Calculated properties

PtNi2 in No. 71, -1% [100] uniaxial strain by GGA-PBEsol => volume 12 Å³/atom
titanium(IV) chloride (TiCl4) in No. 13, -0.8% biaxial strain parallel to (001) by PET-MAD-S 1.6+D3(BJ) (machine-learned potential) => volume 24 Å³/atom; vs experiment: unstrained TiCl4 (P21/c): volume 29.62 Å³/atom (150 K, diffraction)
CdHgTe2 in No. 156 by Stillinger-Weber (force field) => volume 34 Å³/atom
CoNiO2 in No. 10, +2.4% biaxial strain parallel to (100) by rigid-ion Morse (force field) => volume 10 Å³/atom
SiGe in No. 194, -1.2% [11-20] uniaxial strain by Tersoff (force field) => volume 21 Å³/atom
MgZnO2 in No. 156, -2% biaxial strain parallel to (10-10) by GGA-PBEsol => volume 9 Å³/atom
TlAlF4 in P4/mmm by PET-MAD-S 1.6 (machine-learned potential) => volume 14 Å³/atom; vs experiment: volume 13.87 Å³/atom (diffraction)
SrPbDySbO6 in F-43m by SevenNet-0 (machine-learned potential) => volume 15 Å³/atom